DFT results

MACE-MPA-0 (machine-learned potential) predicts that tetragonal Zr₂CN (P4/mmm) has an elastic stiffness constant C44 of 162.8 GPa, a Poisson's ratio (Voigt–Reuss–Hill average) of 0.216, an aggregate compressional wave velocity VP of 8.488 km/s, a transverse wave speed cT in a polycrystalline solid of 5.111 km/s and a ΘD (elastic) of 723.6 K.

WC+SOC predicts that an atomically thin sheet of Pb₂SSe (ε_biax = -1.5% in plane) has a calculated minimum direct energy gap of 0.887 eV.

DFT-PBE gives orthorhombic AuCu₂Sn (Ama2) (remark: doubtful: it includes the strain energy of another functional's geometry) a formation energy per atom of 0.01 eV per atom.

DFT-PBEsol predicts that monoclinic RhCu₂Al₆ (C2/m) (under 5 GPa) has a volume per atom of 15.7 A^3/atom.

Tersoff (force field) predicts that orthorhombic SiGe (Pmna) (-2% (001) biaxial strain) has a volume per atom of 20.8 A^3/atom.

DFT-r2SCAN gives monoclinic Zr₆TiGeO₁₆ (C2) (-1.2% (001) biaxial strain) a volume per atom of 11.0 A^3/atom.

MACE-MPA-0 (machine-learned potential) gives monoclinic TaNbVN₃ (Pm) a lowest optical phonon frequency at Γ (imaginary shown as negative) of 102.3 cm^-1.

HSE06@PBE predicts that monoclinic InYAlN₃ (Cm) has a calculated minimum direct energy gap of 2.247 eV.

DFT-PBE gives monoclinic Pb₂Hg₂SeTe₃ (Cm) (in the unit cell of Cd₂Hg₂SeTe₃) an average nearest-neighbor distance ⟨dNN⟩ of 2.852 Å and an average nearest-neighbor distance at the 4-coordinate Pb site of 3.078 Å.

DFT-PBEsol predicts that monoclinic Sc₄InN₅ (C2/m) has a distance from indium to the closest atom in its first coordination shell of 2.310 Å and a d_max from In to its first coordination shell of 2.313 Å.

GLLB-SC gives cubic In₃GaP₄ (P4̄3m) (-1% (001) biaxial strain) a calculated minimum direct energy gap of 1.737 eV. Experimentally, In0.75Ga0.25P (P63mc) has a band gap of 1.6 eV (nanostructure, 10 K, photoluminescence assigned to band-to-band emission).

DFT-PBE gives monoclinic Ag₂BrI (C2/m) a volume per atom of 27.2 A^3/atom.